{"formula": "SrSc2PbO6", "sg": "P4/mmm", "case": "at 2 GPa", "xc": "DFT-LDA", "density of states within about 0.2 eV of the Fermi level [states/eV per atom]": 0.971}
{"formula": "Mg3Pb5Se2Te6", "sg": "Cm", "xc": "PBE0", "calculated band gap [eV]": 1.44}
{"formula": "W2S3Te", "case": "sheet", "xc": "DFT (PBE)", "lattice constant a [Å]": 3.275, "lattice constant b [Å]": 5.632, "mean distance to the nearest neighbour [Å]": 2.468, "height between the outermost atoms [Å]": 3.516}
{"formula": "TiNbAlC", "sg": "P-6m2", "xc": "DFT (PBEsol)", "volume [Å³ per atom]": 13.9}
{"formula": "WSeTe", "case": "2D sheet", "xc": "DFT (PBEsol)", "electron affinity [eV]": 3.61}
{"formula": "L10 CoNi", "sg": "P4/mmm", "xc": "r2SCAN meta-GGA", "net moment [μB per atom]": 1.27, "experiment": "CoNi (alloy, Fm-3m): saturation moment per atom 1.235 μB (magnetic induction)"}
{"formula": "Pt4GeSi3", "sg": "Pm", "case": "-0.5% biaxial strain in the (001) plane", "xc": "DFT (PBE)", "volume [Å³ per atom]": 15.7}
{"formula": "argutite (germanium dioxide)", "case": "-1% uniaxial strain along [100]", "xc": "PBEsol+D3(BJ)", "energy relative to the unstrained cell [meV/atom]": 0.501, "uniaxial stress, positive in tension [GPa]": -1.683}
{"formula": "Ru2PtNi", "sg": "Cmmm", "case": "on the lattice of Fe2PtNi", "xc": "DFT (PBE)", "mean distance to the nearest neighbour [Å]": 2.602, "mean distance from the Ru site to its 12 nearest neighbours [Å]": 2.625}
{"formula": "K2MnS2", "sg": "Ibam", "xc": "DFT (PBEsol)", "longest distance from S to its first shell of neighbours [Å]": 2.405}
{"formula": "Na2ZnSiO4 (sodium zinc orthosilicate)", "sg": "C2221", "xc": "MACE-MPA-0 (machine-learned potential)", "volume [Å³ per atom]": 13.3, "experiment": "Na2ZnSiO4 (Pc): volume 12.51 Å³/atom (diffraction)"}
{"formula": "YSc2Ga3N6", "sg": "C2", "case": "+0.5% biaxial strain in the (010) plane", "xc": "DFT (PBEsol)", "volume [Å³ per atom]": 11.0}
{"formula": "TiMoS2Se2", "case": "2D sheet", "xc": "DFT (PBE)", "energy of formation [eV per atom]": -0.88}
{"formula": "Ba2ZrSnO6", "sg": "P4/mmm", "xc": "rSCAN", "hole mass (harmonic mean over directions) [m_e]": 1.264}
{"formula": "Sb2Ge3O9", "case": "2D sheet", "xc": "DFT (PBEsol)", "electron affinity [eV]": 2.35}
{"formula": "TiRuO4", "sg": "P21/c", "xc": "BLYP", "net moment [μB per atom]": 0.05}